Computed values

compound, space group, system, theory, calculated minimum direct band gap [eV], experiment
Sn2S3Se, #156, +1% biaxial strain in the (0001) plane, GW (G0W0@PBE), 1.743, -
ZrGeO4, #31, +1.5% biaxial strain in the (100) plane, HSE06@PBE, 3.634, -
BaSc2HfO6, #123, -, HSE06, 3.008, -
altaite (PbTe), -, at 1.5 GPa, HSE06@PBE, 0.911, "PbTe (rocksalt, Fm-3m) at ambient pressure: smallest direct gap = 0.32 eV (300 K)"
GaCl2, #52, -, r2SCAN, 4.219, -
H4NF, P63mc, +6.75% shear strain between [1-100] and [0001], HSE06@PBE, 8.227, -
Zr2GeSiO8, #82, -, HSE06@PBE, 6.257, -
KScAg4O4, #119, at 10 GPa, PBEsol, 1.074, -
Pb2SnZr3O9, #164, on the lattice of Pb2SnTi3O9, r2SCAN, 2.495, -
Ga2AlP3, #44, -, rSCAN, 2.290, -
Sr3Zr2SnO9, #123, on the lattice of Sr3Ti2SnO9, PBEsol, 3.652, -
HfZrN2Br2, -, "2D sheet, +1.5% uniaxial strain in its plane, at right angles to a shortest lattice vector", PBE, 2.172, -
2H-AlP, -, -, GW (G0W0@PBE), 3.294, "AlP (zincblende, F-43m): smallest direct gap = 3.63 eV (4 K, optical)"
CdZn3Se4, #6, -, HSE06@PBE, 2.005, "CdZn3Se4 (alloy, F-43m): band gap = 2.46 eV (film, 15 K, photoluminescence)"
MgCdTe2, P-4m2, -, HSE06@PBE, 2.097, -
elpasolite (K2NaAlF6), -, "+3% biaxial strain in the (110) plane, other dimensions held", PBEsol, 6.633, -
Al3AsSb2, #115, +1.5% uniaxial strain along [001], HSE06@PBE, 1.353, -
BaSrOSe, P4/mmm, at 4 GPa, PBEsol, 1.555, -
LaTaO4, Cmc21, +1.5% biaxial strain in the (001) plane, PBE, 3.511, -
Sn3GeO8, #121, -, HSE06@PBE, 2.741, -
ferroelectric LiTaO3, -, -4.5% biaxial strain in the (0001) plane, HSE06@PBE, 5.734, unstrained LiTaO3 (R3c): smallest direct gap = 4.9 eV (298 K)
GeSb2Te4, -, "2D sheet, +1% uniaxial strain in its plane, at right angles to a shortest lattice vector", rSCAN, 0.577, -
In2GaAlN4, #156, at 6 GPa, GW (G0W0@PBE), 1.303, -
WMoTe4, -, "2D sheet, -0.8% biaxial strain in its plane", WC, 1.142, -